Simulation summary

triclinic Rb2Se2O5 (P1) by HSE06+D3 → calculated lowest direct bandgap 5.07 eV, calculated band gap with SOC 4.99 eV, density ρ 3.83 g/cm3, energy above the convex hull of competing phases 1 meV atom⁻¹
monoclinic Sm2(CN2)3 (C2/m) by HSE06 hybrid DFT (remark: 4f levels left out) → calculated lowest direct bandgap 3.73 eV, calculated band gap with SOC 3.59 eV
ilmenite MgSnO3 by r2SCANh → calculated lowest direct bandgap 4.69 eV, calculated band gap with SOC 4.49 eV, density ρ 5.67 g/cm3, energy above the convex hull of competing phases 11 meV atom⁻¹; vs measured: MgSnO3 (phase not stated): optical gap = 3.38 eV (film, direct allowed, spray-deposited from 1:1 Mg:Sn solution, annealed at 500 C, Tauc plot)
tetragonal Cu2CdSiS4 (I-42m) by HSE06 hybrid DFT → calculated lowest direct bandgap 2.33 eV, calculated band gap with SOC 2.31 eV; vs measured: Cu2CdSiS4 (orthorhombic, Pmn21): band gap = 2.45 eV
monoclinic TlSbP2S6 (P2_1) by HSE06 hybrid DFT → calculated lowest direct bandgap 2.68 eV; vs measured: band gap = 2.34 eV (powder, diffuse reflectance)
trigonal TlPt2Se3 (P-3m1) by HSE06 hybrid DFT → calculated lowest direct bandgap 0.88 eV
orthorhombic ScAsTe (Pnma) by HSE06 hybrid DFT → calculated lowest direct bandgap 0.60 eV
tetragonal AgAlSiSe4 (I-4) by HSE06 hybrid DFT → calculated lowest direct bandgap 3.42 eV
rhombohedral Ga2SnI6 (R3) by HSE06 hybrid DFT → calculated lowest direct bandgap 2.68 eV
tetragonal In2SnTe (I-42d) by HSEsol → calculated lowest direct bandgap 0.36 eV, density ρ 5.62 g/cm3, energy above the convex hull of competing phases 22 meV atom⁻¹
2H-AuAlO2 (P63/mmc) by HSE06 hybrid DFT → calculated lowest direct bandgap 2.64 eV
tetragonal SnGeO4 (I-4) by HSE06 hybrid DFT → calculated lowest direct bandgap 4.81 eV
monoclinic Ca2GeVO6 (P2_1/c) by r2SCAN+U → calculated lowest direct bandgap 1.18 eV
rhombohedral Sr2Zr7O16 (R-3) by HSE06 hybrid DFT → calculated lowest direct bandgap 5.83 eV, calculated band gap with SOC 5.67 eV
orthorhombic Bi2Ge2S5 (Pnma) by HSE06 hybrid DFT → calculated lowest direct bandgap 1.66 eV
NaNi2IO6 (R-3) by r2SCAN+U → calculated lowest direct bandgap 2.75 eV